According to hybrid DFT (HSE06), Sc₂S₃ [R3̄] has a theoretical widest gap near the Fermi level of 2.458 eV and a theoretical gap between filled and empty levels of 2.458 eV. In experiments on Sc2S3 (Fddd), the band gap is 2.78 eV.

At the hybrid DFT (HSE06) level, a B dopant on a Be site in K₂SrBe₂F₈ [R3̄m] (on 1 of 8 sublattice sites) shows a theoretical widest gap near the Fermi level of 9.178 eV and a theoretical gap between filled and empty levels of 0.000 eV.

At the hybrid DFT (HSE06) level, a neutral Cr-on-Ti antisite in Cr2TiO4 [Fddd] (28-atom cell) shows a theoretical widest gap near the Fermi level of 2.611 eV, a theoretical gap between filled and empty levels of 2.611 eV, a net spin moment of the cell of 2 μB and a largest spin moment on one atom of 3.171 μB.

According to DFT (r2SCAN), a Bi dopant on a Ba site (8-fold site) in beta-Ba₂TiO₄ (on 1 of 8 sublattice sites) has a theoretical widest gap near the Fermi level of 2.040 eV and a theoretical gap between filled and empty levels of 1.215 eV.

According to DFT (r2SCAN), a neutral H interstitial defect in Y₂MnNiO₆ [C2/m] (40-atom supercell) has a theoretical widest gap near the Fermi level of 1.238 eV and a theoretical gap between filled and empty levels of 1.238 eV. As measured, Y2MnNiO6 (P21/c) has an optical gap of 1.68 eV (assuming direct allowed transitions, at an unstated temperature, from a Tauc plot of absorption, on a polycrystal with some impurity phases).

According to RS-DDH, a Ni dopant on a Co site in AuCoO₂ [P6₃/mmc] (on 1 of 8 sublattice sites) (remark: doubtful) has a theoretical widest gap near the Fermi level of 0.305 eV.

At the hybrid DFT (HSE06) level, MgAg₂SnSe₄ [I4̄2m] (remark: doubtful) shows a theoretical widest gap near the Fermi level of 1.024 eV.

According to DFT (r2SCAN), Cd substituting for Al in MgAl2O4 [Cmcm] (1 in 20) has a theoretical widest gap near the Fermi level of 5.320 eV and a theoretical gap between filled and empty levels of 0.343 eV.